DFT results

r2SCAN+D4 gives Bi2UO6 (space group P-3m1) a theoretical band-gap energy of 1.58 eV.

PET-OMAD-S (machine-learned potential) gives SnAuSb (space group P3m1) a softest optical mode frequency at q = 0 (negative if unstable) of 93.46 cm-1.

DFT (LDA) gives ordered YSc0.5Al0.5N2 (space group C2/m) (uniaxial strain ∥ [010]: -1%) an energy relative to the unstrained structure of 1.118 meV atom⁻¹ and a uniaxial stress σ (positive in tension) of -3.064 GPa.

CHGNet 0.3.0 (machine-learned potential) gives Ti4PbZnN2 (space group P-6m2) (under biaxial strain of +1.6% in the (0001) plane, other dimensions fixed) an energy relative to the unstrained structure of 6.718 meV atom⁻¹ and a mean in-plane stress σ∥ (positive = tensile) of 4.385 GPa.

PET-MAD-S 1.6 (machine-learned potential) gives Ga2PtSrSi (space group I4mm) (P = 10 GPa) a volume per atom of 17.9 A^3/atom.

rev-vdW-DF2 predicts that H2Cd2O3 (space group P-3m1) has a length of lattice vector a of 3.450 angstrom, a c-axis lattice parameter of 7.676 angstrom, a D_calc of 5.767 g/cm3 and an average nearest-neighbor distance of 1.559 angstrom.

HSEsol predicts that TiSnBa2O6 (space group P4/mmm) (P4/mmm starting geometry) has a theoretical band-gap energy of 3.92 eV.

HSE06+D3 predicts that AuAgB2O4 (space group C2) has a theoretical band-gap energy of 3.64 eV.

PET-MAD-S 1.6 (machine-learned potential) predicts that Hg2RaP2 (space group P-3m1) has a softest optical mode frequency at q = 0 (negative if unstable) of -36.12 cm-1.

rev-vdW-DF2+SOC predicts that Ce2PdPt5Al4 (space group Cmmm) has a total magnetic moment per atom of 0.10 Bohr magnetons per atom.

DFT-r2SCAN gives SnMnScN (space group P-6m2) a D_calc of 5.996 g/cm3, an average nearest-neighbor distance of 2.393 angstrom, a length of lattice vector a of 3.266 angstrom, a c-axis lattice parameter of 13.94 angstrom and an average of the 3 shortest interatomic distances from the Mn site of 2.226 angstrom.

PET-OMAD-S+D3(BJ) (machine-learned potential) gives C12H10N2Te2 (space group P1) a volume per atom of 10.9 A^3/atom.

r2SCAN+D3(BJ) predicts that InBiS3 (space group R3m) has a volume per atom of 24.2 A^3/atom.

DFT (LDA) gives BiCu3S4 (space group P-43m) (remark: doubtful: it includes the strain energy of another functional's geometry) a formation energy from the elements of -0.30 eV per atom.

DFT-r2SCAN predicts that In3Al3P2N3Sb (space group Pmm2) (under biaxial strain of +1% in the (100) plane, other dimensions fixed) has an average DOS within approximately ±0.4 eV of the Fermi level of 0.222 states/eV per atom, an energy relative to the unstrained structure of 2.335 meV atom⁻¹ and a mean in-plane stress σ∥ (positive = tensile) of 2.104 GPa.

vdW-DF-C09 predicts that cubic BaZrO3 (space group Pm-3m) has a volume per atom of 14.7 A^3/atom. When it is measured, the volume is 14.73 Å³/atom (diffraction).

r2SCAN+D3(BJ) predicts that C10H10Cl4N2Pt (space group C2/m) (P = 1.5 GPa) (remark: without LO-TO splitting) has a top zone-centre optical mode of 3259 cm-1.

DFT-PBEsol predicts that Zn4Zr3Si2 (space group P-62m) has a formation energy from the elements of -0.53 eV per atom.

DFT-HSE06 gives Rh2CoSi (space group I4/mmm) an average DOS within approximately ±0.2 eV of the Fermi level of 0.244 states/eV per atom, a spin polarisation near the Fermi level of 9.78 % and a max. atomic spin moment ms of 2.200 Bohr magnetons.

TPSS predicts that cubic BaFeO3 (space group Pm-3m) (-1.2% uniaxial strain along [001]) has an average DOS within approximately ±0.2 eV of the Fermi level of 0.231 states/eV per atom, a spin polarisation near the Fermi level of -16.65 % and a max. atomic spin moment ms of 2.924 Bohr magnetons.

LAK gives Pt7V (space group Fm-3m) (remark: doubtful) a total magnetic moment per atom of 0.15 Bohr magnetons per atom.

r2SCAN+rVV10 predicts that Ni3CuCo6Ru6 (space group Fmm2) has an average DOS within approximately ±0.4 eV of the Fermi level of 0.910 states/eV per atom, a spin polarisation near the Fermi level of 0.81 % and a max. atomic spin moment ms of 2.031 Bohr magnetons.

evGW0@PBEsol predicts that PbN3Br (space group P21/m) has a threshold energy for strong absorption (10 per micrometer) of 4.229 eV, an optical reflectance for 589 nm light of 16.78 %, a refractive index at a wavelength of 589 nm of 2.388, an extinction coefficient at 589 nm of 0.000, a refractive index at a wavelength of 193 nm of 2.142 and an extinction coefficient at 193 nm of 1.961.

MACE-MPA-0+D3(BJ) (machine-learned potential) predicts that In3Al2PSb4 (space group C2) has a volume per atom of 29.9 A^3/atom.

DFT (LDA) predicts that Br (space group Pbcm) has a volume per atom of 29.1 A^3/atom. As measured, Br (Cmce) has a volume of 32.57 Å³/atom (123 K, diffraction).

DFT (LDA) predicts that SnC2O4 (space group C2/c) (remark: doubtful: it includes the strain energy of another functional's geometry) has a formation energy from the elements of -1.38 eV per atom.

DFT-r2SCAN predicts that YNi4B (space group P6/mmm) (at 7.5 GPa) has a length of lattice vector a of 4.880 angstrom, a c-axis lattice parameter of 6.803 angstrom, a D_calc of 7.917 g/cm3, an average nearest-neighbor distance of 2.211 angstrom, a smallest first-neighbour distance of boron of 2.006 angstrom and a first-shell B bond distance (max.) of 2.006 angstrom.

DFT (LDA) predicts that GeTiO4 (space group C2) (keeping the GeSiO4 lattice) has a theoretical band-gap energy of 3.75 eV.

LAK gives Pd3Mg (space group Pmmn) a theoretical band-gap energy of 0.00 eV.

DFT-HSE06 gives ordered ZnS0.25Se0.75 (space group Amm2) (uniaxial strain ∥ [010]: -1.5%) a theoretical band-gap energy of 2.53 eV.

PET-OMat-S (machine-learned potential) predicts that PdCo6Sn4 (space group P3m1) has a volume per atom of 15.5 A^3/atom.

DFT-PBEsol gives ZrMgAg2SeS3 (space group Pm) (remark: without LO-TO splitting) a top zone-centre optical mode of 394 cm-1.